How well do first-principles methods describe LiIO3 (P63)?

Young's modulus
- calculated, r2SCAN+U: 59 GPa
- calculated, DFT (r2SCAN): 59 GPa
- calculated, DFT-PBEsol: 66.16 GPa
- calculated, PET-OMAD-S (machine-learned potential): 72.01 GPa
- expt.: 55 GPa

Bulk modulus
- calculated, PET-OMAD-S (machine-learned potential): 38.71 GPa
- calculated, DFT-PBEsol: 39.25 GPa
- calculated, DFT (r2SCAN): 36 GPa
- calculated, r2SCAN+U: 36 GPa
- expt.: 33.5 GPa
- expt.: 33.53 GPa (hexagonal, 293 K, adiabatic, Hill average from single-crystal elastic constants, ultrasonic pulse)

Lattice thermal conductivity at 300 K
- calculated, DFT-PBEsol: 2.461 W/(m K)
- calculated, PET-OMAD-S+D3(BJ) (machine-learned potential): 3.542 W/(m K)
- calculated, DFT (r2SCAN): 2.239 W/(m K)
- calculated, Boltzmann equation in r2SCAN+U: 2.28 W/(m K)
- calculated, Boltzmann equation in the hybrid HSE06, by the Boltzmann equation in HSE06: 1.77 W/(m K)
- calculated, PET-MAD-S 1.6+D3(BJ) (machine-learned potential): 2.895 W/(m K)
- expt.: 0.65 W/(m K) (thermal conductivity, α, single crystal, along c)

C13
- calculated, DFT (r2SCAN): 8.7 GPa
- calculated, PET-OMAD-S (machine-learned potential): 11.77 GPa
- calculated, DFT-PBEsol: 12.32 GPa
- expt.: 20.8 GPa (α, single crystal)

C11
- calculated, PET-OMAD-S (machine-learned potential): 91.44 GPa
- calculated, DFT-PBEsol: 95.36 GPa
- calculated, DFT (r2SCAN): 89.7 GPa
- expt.: 82.9 GPa (at room temperature, by ultrasonic pulse-echo overlap, on a single crystal)

Shear modulus
- calculated, r2SCAN+U: 24 GPa
- calculated, DFT (r2SCAN): 23.9 GPa
- calculated, DFT-PBEsol: 27.13 GPa
- calculated, PET-OMAD-S (machine-learned potential): 30.26 GPa
- expt.: 22.4 GPa
- expt.: 21.84 GPa (hexagonal, 293 K, Hill average from single-crystal elastic constants, ultrasonic pulse)
- expt.: 22.53 GPa (hexagonal, 298 K, Hill average of single-crystal elastic constants)